Computed values

crystal	symmetry	case	method	remark	bulk elastic modulus [GPa]	experiment
InGa<sub>3</sub>P<sub>2</sub>Sb<sub>2</sub>	No. 6	-	MACE-MPA-0 (machine-learned potential)	-	54	-
hexagonal tungsten mononitride	No. 187	-	DFT-r2SCAN	-	416	bulk modulus 383 GPa
Sr<sub>2</sub>TiSnO<sub>6</sub>	No. 123	at the lattice parameters of Ba<sub>2</sub>TiSnO<sub>6</sub>	MACE-MPA-0 (machine-learned potential)	-	114	-
LiAsBr4	C2/m	-	PET-OMAD-S+D3(BJ) (machine-learned potential)	-	23	-
InSrN	No. 131	at the lattice parameters of LiSrN	PET-MAD-S 1.6 (machine-learned potential)	-	136	-
Ge2S3Se	P3m1	on the lattice of Sn2S3Se	PBE+D3(BJ)	-	13	-
HgCd<sub>3</sub>S<sub>3</sub>Te	No. 8	-	SevenNet-l3i5 (machine-learned potential)	-	47	-
Ga<sub>2</sub>Al<sub>3</sub>As<sub>4</sub>P	No. 160	-	SevenNet-0 (machine-learned potential)	-	67	-
RuMoN<sub>2</sub>	No. 164	-	DFT-PBEsol	-	365	-
Ni<sub>2</sub>AuSn	No. 225	-	MACE-MPA-0 (machine-learned potential)	-	157	-
Cd<sub>2</sub>HgZnS<sub>4</sub>	No. 156	P3m1 atomic arrangement with 30% mixed pairs	Stillinger-Weber (force field)	-	73	-
Sc<sub>2</sub>PI<sub>3</sub>	No. 123	-	MACE-MPA-0 (machine-learned potential)	-	40	-
Ag5CuBi2	Pm	-	PET-MAD-S 1.6 (machine-learned potential)	-	72	-
ScTi<sub>3</sub>N<sub>4</sub>	No. 221	at the lattice parameters of ScAl<sub>3</sub>N<sub>4</sub>	DFT-PBEsol	-	347	-
Ga<sub>2</sub>TeSe	No. 186	-	DFT (LDA)	-	30	-
W3Mo5	Cmm2	-	EAM (force field)	-	284	-
TaWMoAl	No. 216	-	SevenNet-l3i5 (machine-learned potential)	-	237	-
orthorhombic InGaAl2Sb4 (indium gallium aluminum antimonide)	Amm2, No. 38	-	PET-MAD-S 1.6 (machine-learned potential)	-	47	-
Al3BN4	P-43m	-	DFT-PBE	-	221	-
MnPtNi<sub>6</sub>	No. 25	-	PET-OMat-S (machine-learned potential)	-	178	-
TaCoCu	Imma	-	PET-OMat-S (machine-learned potential)	-	189	-
antiperovskite Ca<sub>3</sub>BiN	No. 221	-	SevenNet-l3i5 (machine-learned potential)	-	54	-
Ga<sub>3</sub>N<sub>2</sub>As	No. 44	-	DFT-PBEsol	-	127	-
rock-salt chromium mononitride	No. 225	-	DFT (LDA)	not the ground state	347	bulk modulus 257 GPa (powder, 300 K, synchrotron X-ray diffraction in a large-volume press)